DFT results

CuPt-ordered In₀.₅Al₀.₅P (-3% (0001) biaxial strain) was studied in PBE, where its a-axis length equals 3.928 Å, its lattice constant c equals 20.22 Å, its volumetric mass density equals 3.756 g/cm3, its mean nearest-neighbour distance equals 2.404 Å, its shortest P nearest-neighbour distance equals 2.364 Å and its first-shell P bond distance (max.) equals 2.570 Å.

rhombohedral Gd₂Fe₁₄Al₃ in #166 was studied in PBE+U, where its a-axis length equals 8.496 Å and its lattice constant c equals 12.64 Å.

rhombohedral ordered Ga₀.₅Al₀.₅P in #160 (0.5 GPa) was studied in PBE, where its a-axis length equals 3.886 Å, its lattice constant c equals 19.03 Å, its volumetric mass density equals 3.175 g/cm3, its mean nearest-neighbour distance equals 2.378 Å and its average nearest-neighbor distance at the 4-coordinate P site equals 2.379 Å.

orthorhombic In₃PSb₂ in #44 (under uniaxial strain of +1.5% in the [100] direction) was studied in PBEsol, where its a-axis length equals 4.525 Å, its b-axis length equals 13.38 Å, its lattice constant c equals 6.238 Å, its volumetric mass density equals 5.443 g/cm3, its mean nearest-neighbour distance equals 2.649 Å and its shortest Sb nearest-neighbour distance equals 2.807 Å.

trigonal La₂YLuO₆ in #156 (3 GPa) was studied in PBE, where its a-axis length equals 3.776 Å, its lattice constant c equals 11.77 Å, its volumetric mass density equals 7.282 g/cm3, its mean nearest-neighbour distance equals 2.323 Å, its shortest Lu nearest-neighbour distance equals 2.187 Å and its first-shell Lu bond distance (max.) equals 2.231 Å.

Within PBE, monoclinic Ag₃Cu₃Sn₂ in #6 (-2% (100) biaxial strain) is found to have an a-axis length of 5.359 Å, a b-axis length of 4.506 Å, a lattice constant c of 5.614 Å, a volumetric mass density of 9.209 g/cm3, a mean nearest-neighbour distance of 2.755 Å and a shortest Sn nearest-neighbour distance of 2.745 Å.

Within PBEsol, tetragonal lutetium orthoniobate in #115 is found to have an a-axis length of 3.536 Å, a lattice constant c of 5.306 Å, a volumetric mass density of 8.305 g/cm3 and a mean nearest-neighbour distance of 2.065 Å.

Ni3Sn3Si in Cm was studied in r2SCAN, where its a-axis length equals 11.97 Å, its b-axis length equals 3.884 Å, its lattice constant c equals 5.138 Å, its volumetric mass density equals 8.104 g/cm3, its mean nearest-neighbour distance equals 2.499 Å and its conventional-cell β equals 105.9 deg.

rhombohedral ordered In₀.₂Ga₀.₄Al₀.₄As in #160 was studied in PBEsol, where its a-axis length equals 4.067 Å, its lattice constant c equals 49.93 Å, its volumetric mass density equals 4.756 g/cm3 and its mean nearest-neighbour distance equals 2.468 Å.

Within PBEsol, hexagonal Mn₃Ni₃AsP₂ in #174 (-2.4% (0001) biaxial strain) is found to have an a-axis length of 5.743 Å, a lattice constant c of 3.516 Å, a volumetric mass density of 7.900 g/cm3, a mean nearest-neighbour distance of 2.227 Å, a shortest As nearest-neighbour distance of 2.227 Å and a first-shell As bond distance (max.) of 2.227 Å.

Sr2CrSnO6 in Fm-3m was studied in r2SCAN, where its a-axis length equals 7.898 Å, its volumetric mass density equals 5.958 g/cm3 and its mean nearest-neighbour distance equals 2.103 Å.

monoclinic ordered SnS₀.₃₇₅Se₀.₃₇₅Te₀.₂₅ in #6 (under uniaxial strain of +1.5% in the [100] direction) was studied in rev-vdW-DF2, where its a-axis length equals 4.664 Å, its b-axis length equals 4.166 Å, its lattice constant c equals 23.11 Å, its volumetric mass density equals 5.687 g/cm3, its mean nearest-neighbour distance equals 2.750 Å and its shortest Se nearest-neighbour distance equals 2.765 Å.

Within PBE, monoclinic ordered Ge₀.₅Si₀.₅O₂ in #5 (-0.75% (001) biaxial strain) is found to have an a-axis length of 5.007 Å, a b-axis length of 8.927 Å, a lattice constant c of 8.547 Å, a volumetric mass density of 2.865 g/cm3, a mean nearest-neighbour distance of 1.657 Å and a shortest O nearest-neighbour distance of 1.617 Å.

monoclinic Cs₂Na₂Sb₂O₅ in #8 (+1% (010) biaxial strain) was studied in PBE, where its a-axis length equals 10.77 Å, its b-axis length equals 6.801 Å, its lattice constant c equals 7.905 Å, its volumetric mass density equals 3.648 g/cm3, its mean nearest-neighbour distance equals 2.198 Å and its shortest O nearest-neighbour distance equals 1.931 Å.

Within PBE, tetragonal ordered ZnS₀.₄Se₀.₂Te₀.₄ in #119 is found to have an a-axis length of 4.116 Å, a lattice constant c of 28.78 Å, a volumetric mass density of 4.939 g/cm3 and a mean nearest-neighbour distance of 2.485 Å.

Within PBEsol, YAgOSe in R3m (at 4 GPa) is found to have an a-axis length of 3.781 Å, a lattice constant c of 16.70 Å, a volumetric mass density of 7.029 g/cm3, a mean nearest-neighbour distance of 2.421 Å, a shortest Y nearest-neighbour distance of 2.260 Å and a first-shell Y bond distance (max.) of 2.260 Å.

Within LDA, CsCl-type CuZr (+1.5% (111) biaxial strain) is found to have an a-axis length of 3.208 Å, a volumetric mass density of 7.788 g/cm3, a mean nearest-neighbour distance of 2.723 Å, a shortest Cu nearest-neighbour distance of 2.723 Å and a first-shell Cu bond distance (max.) of 2.796 Å. Experiment gives unstrained CuZr (amorphous, metallic glass) a density of 7.33 g/cm³. Experiment gives unstrained CuZr (Pm-3m) a = 3.256 Å (reference value quoted for comparison with XRD).

A free-standing 2D crystal of Ni₂PClBr₂ (uniaxial ΔL/L0 = -3% along the in-plane direction orthogonal to a shortest lattice vector) was studied in PBEsol, where its a-axis length equals 3.457 Å, its b-axis length equals 4.511 Å, its mean nearest-neighbour distance equals 2.313 Å, its geometric thickness (center to center of the outermost atoms) equals 5.295 Å, its shortest Br nearest-neighbour distance equals 2.381 Å and its first-shell Br bond distance (max.) equals 2.408 Å.

Within PBE, orthorhombic Rb₂MnSe₂ in #72 is found to have an a-axis length of 7.354 Å, a b-axis length of 13.87 Å, a lattice constant c of 6.691 Å, a volumetric mass density of 3.736 g/cm3 and a mean nearest-neighbour distance of 2.948 Å. Measurements on it find a = 7.352, b = 13.711, c = 6.574 Å (diffraction, on the paper's own axes).

Within PBE, chalcopyrite copper gallium ditelluride (-1.6% (001) biaxial strain) is found to have an a-axis length of 5.998 Å, a lattice constant c of 12.38 Å, a volumetric mass density of 5.795 g/cm3, a mean nearest-neighbour distance of 2.602 Å, a shortest Ga nearest-neighbour distance of 2.674 Å and a first-shell Ga bond distance (max.) of 2.674 Å. Experimentally, unstrained CuGaTe2 (chalcopyrite, I-42d) has a = 6.013, c = 11.93 Å (298 K) and a density of 5.99 g/cm³.

trigonal RuRhCo₈ in #156 (under uniaxial strain of -1% in the [11-20] direction) was studied in PBE, where its a-axis length equals 2.572 Å, its lattice constant c equals 20.31 Å, its volumetric mass density equals 9.709 g/cm3, its mean nearest-neighbour distance equals 2.486 Å, its shortest Rh nearest-neighbour distance equals 2.545 Å and its first-shell Rh bond distance (max.) equals 2.613 Å.

Within PBE, trigonal ordered Mg₀.₅Zn₀.₅Se in #156 (P3m1 chemical order, 25% hetero-pairs) is found to have an a-axis length of 4.139 Å, a lattice constant c of 13.58 Å, a volumetric mass density of 4.083 g/cm3 and a mean nearest-neighbour distance of 2.516 Å.

cubic double perovskite Cs₂NaBiI₆ (+1.5% (111) biaxial strain) was studied in r2SCAN, where its a-axis length equals 12.43 Å, its volumetric mass density equals 4.359 g/cm3, its mean nearest-neighbour distance equals 3.330 Å, its shortest Bi nearest-neighbour distance equals 3.072 Å, its first-shell Bi bond distance (max.) equals 3.072 Å and its strain perpendicular to the (111) plane equals -1.367 %.

Within PBE, monoclinic PtNiGeSi in #6 (-1.5% (010) biaxial strain) is found to have an a-axis length of 5.391 Å, a b-axis length of 3.620 Å, a lattice constant c of 5.908 Å, a volumetric mass density of 10.21 g/cm3, a mean nearest-neighbour distance of 2.375 Å and a shortest Pt nearest-neighbour distance of 2.430 Å.

Y2FeGe4O12 in P-1 was studied in PBE+U, where its a-axis length equals 5.023 Å, its b-axis length equals 7.208 Å and its lattice constant c equals 8.138 Å.

Within PBE, rhombohedral NiFe in #166 is found to have an a-axis length of 2.516 Å, a lattice constant c of 12.39 Å, a volumetric mass density of 8.399 g/cm3, a mean nearest-neighbour distance of 2.516 Å, a shortest Fe nearest-neighbour distance of 2.516 Å and a first-shell Fe bond distance (max.) of 2.525 Å. In experiments on NiFe (tetrataenite, P4/mmm), the density is 8.28 g/cm³.

Within PBEsol, monoclinic lithium metaniobate in #12 (under uniaxial strain of +0.8% in the [010] direction) is found to have an a-axis length of 5.012 Å, a b-axis length of 9.701 Å, a lattice constant c of 5.046 Å, a volumetric mass density of 4.082 g/cm3, a mean nearest-neighbour distance of 1.966 Å and a shortest Li nearest-neighbour distance of 2.035 Å. As measured, unstrained LiNbO3 (R3c) has a density of 4644 kg/m³ (single crystal, 277 K).

Within PBE, epsilon-Ag₃Sn (under uniaxial strain of +0.8% in the [001] direction) is found to have an a-axis length of 4.883 Å, a b-axis length of 6.058 Å, a lattice constant c of 5.261 Å, a volumetric mass density of 9.440 g/cm3, a mean nearest-neighbour distance of 2.986 Å and a shortest Sn nearest-neighbour distance of 3.006 Å. Experimentally, Ag3Sn (Pmmn) has a = 4.78, b = 5.968, c = 5.184 Å (diffraction, on the paper's own axes). Experimentally, unstrained Ag3Sn (Cu3Ti type (oP8), Pmmn) has a density of 9.93 g/cm³.

tetragonal Na₂La₂Ti₃O₁₀ in #139 (+4.5% (001) biaxial strain) was studied in PBEsol, where its a-axis length equals 4.001 Å, its lattice constant c equals 27.46 Å, its volumetric mass density equals 4.739 g/cm3, its mean nearest-neighbour distance equals 2.017 Å, its shortest O nearest-neighbour distance equals 1.732 Å and its first-shell O bond distance (max.) equals 2.033 Å. When unstrained Na2La2Ti3O10 (I4/mmm) is measured, a = 3.836, c = 28.538 Å (powder XRD).

rhombohedral BiSbTe₃ in #160 (under uniaxial strain of +0.75% in the [1-100] direction) was studied in PBE+D3(BJ), where its a-axis length equals 4.353 Å, its lattice constant c equals 29.95 Å, its volumetric mass density equals 7.268 g/cm3, its mean nearest-neighbour distance equals 3.064 Å, its shortest Sb nearest-neighbour distance equals 3.014 Å and its first-shell Sb bond distance (max.) equals 3.165 Å.

tetragonal Mn₃AgN in #115 (+2% (001) biaxial strain) was studied in PBEsol, where its a-axis length equals 3.988 Å, its lattice constant c equals 3.750 Å, its volumetric mass density equals 7.984 g/cm3, its mean nearest-neighbour distance equals 2.086 Å, its shortest Ag nearest-neighbour distance equals 2.692 Å and its first-shell Ag bond distance (max.) equals 2.820 Å.

rhombohedral Fe₂CoNi₂ in #166 (+0.75% (0001) biaxial strain) was studied in PBEsol, where its a-axis length equals 2.480 Å, its lattice constant c equals 30.50 Å, its volumetric mass density equals 8.830 g/cm3, its mean nearest-neighbour distance equals 2.466 Å, its shortest Fe nearest-neighbour distance equals 2.476 Å and its first-shell Fe bond distance (max.) equals 2.563 Å.